Calculated properties

Compound	Symmetry	System	Method	Remark	Result	experiment
Ca2MgCd3	P63/mmc	-	DFT-PBEsol	-	density 4.95 g/cc; total DOS at the Fermi energy 0.53 per eV per atom	-
monoclinic GaAlO₃	No. 12	-	hybrid DFT (HSE06)	-	ΔEf -2.6 eV per atom	-
MgBe₂B₂	No. 164	-	DFT (r2SCAN)	-	density 2.02 g/cc; cohesive energy per atom 3.85 eV per atom; total DOS at the Fermi energy 0.305 per eV per atom	-
AcSbTe₃Se	No. 129	-	r²SCAN+rVV10	-	density 7.26 g/cc; energy above the lowest-energy combination of other phases 38 meV/atom; cohesive energy per atom 3.79 eV per atom; total DOS at the Fermi energy 0.26 per eV per atom	-
PbLaLuS₄	No. 62	-	DD-r²SCANH with spin-orbit coupling	-	calculated VBM–CBM gap 2.9 eV	-
GeNb₃Se₃	No. 176	-	DFT-PBEsol	-	V/N 21 A^3/atom	-
MgCd₂P₂	No. 164	carriers: electrons	PBEsol, with the gap widened to HSE06's	-	ion-clamped dielectric constant (Eg increased to the HSE06 value) 13.3; total (electronic + ionic) dielectric constant with the gap shifted to that of HSE06 38.0	-
KScTe₂	No. 166	-	r²SCAN+rVV10	-	min. optical phonon freq. (Γ point) 95 cm^-1; highest phonon frequency at Γ with the non-analytical term correction 252 cm^-1	-
LuNiGa2	Cmcm	-	DFT (r2SCAN)	-	V/N 16 A^3/atom	-
HgCrO4	C2/c	-	r²SCAN+rVV10	-	magnetization M 0.0 μB per atom	-
C14 Laves phase BaMg₂	-	-	r²SCAN, for the best-conducting or the mean polarisation	-	energy ħω_pl of the lowest plasma resonance (highest-conductivity or mean polarisation) 8.78 eV	-
Bi4O7	P212121	no spin	r²SCAN+rVV10	-	V/N 15 A^3/atom	Bi4O7 (P-1): volume = 15.47 Å³/atom (diffraction)
BiAlTe	No. 166	-	r²SCAN+rVV10	-	ΔEf -0.2 eV per atom	-
zirconium orthogermanate	No. 109	-	DFT (r2SCAN)	-	high-frequency dielectric constant 4.55; min. optical phonon freq. (Γ point) 37 cm^-1; highest phonon frequency at Γ with the non-analytical term correction 830 cm^-1	-
Li₂B₂O₅	No. 5	-	r²SCAN+rVV10	-	density 2.76 g/cc; energy above the lowest-energy combination of other phases 116 meV/atom; cohesive energy per atom 5.55 eV per atom	-
C11b moly disilicide	-	-	r²SCAN+rVV10	-	hyperbolic window width ΔE 0.00 eV; chroma √(a*² + b*²) 6; perceptual lightness L* 74; a* 0.00; yellowness (b*) -6; lowest plasma energy Ep over electric-field directions 2.16 eV	-
NaSbSe₂	No. 227	-	r²SCAN, averaged at 300 K	-	mean hole effective mass mh* 1.17 m₀	-
ReCoB	Pnma	-	DFT-PBEsol	-	magnetization M 0.0 μB per atom	-
Li₂WO₃(TeO₃)	No. 146	-	r²SCAN+rVV10	-	ΔEf -2.0 eV per atom	-
La4AsP3	Pm-3m	temperature: 300, doping: 20	DFT-PBEsol	-	complexity factor (n-type, 10²⁰ carriers/cm³, 300 K) 6.7; complexity factor Nv*K* at a hole doping level of 10²⁰ cm⁻³ and T = 300 K 4.5	-
BaSn₂As₂	No. 166	-	rev-vdW-DF2	-	V/N 30 A^3/atom	-
MoAl₃	No. 223	-	the learned potential PET-MAD, at its own relaxed structure and not DFT's	-	V0 (MLIP-relaxed structure) 15.66 A^3/atom; formation energy from a machine learning potential at its own optimized geometries 0.024 eV per atom; ML-potential decomposition energy (negative if stable, all structures relaxed with the same potential) 376 meV/atom	MoAl3 (Cm): volume = 15.11 Å³/atom (diffraction)
Ti7Fe16AlSi8	Fm-3m	-	DFT (r2SCAN)	metallic, and in good metals electrons carry most of the heat	Debye velocity vD 5.39 km/s; fastest elastic wave speed in any crystal direction 8.29 km/s; slowest speed of sound in any crystal direction 4.83 km/s; longitudinal acoustic impedance of the polycrystalline aggregate 56.7 MRayl; minimum lattice thermal conductivity at 300 K (Cahill model) 1.47 W/mK	-
marcasite-type RuSb2	Pnnm	-	DFT (r2SCAN)	-	magnetization M 0.0 μB per atom	-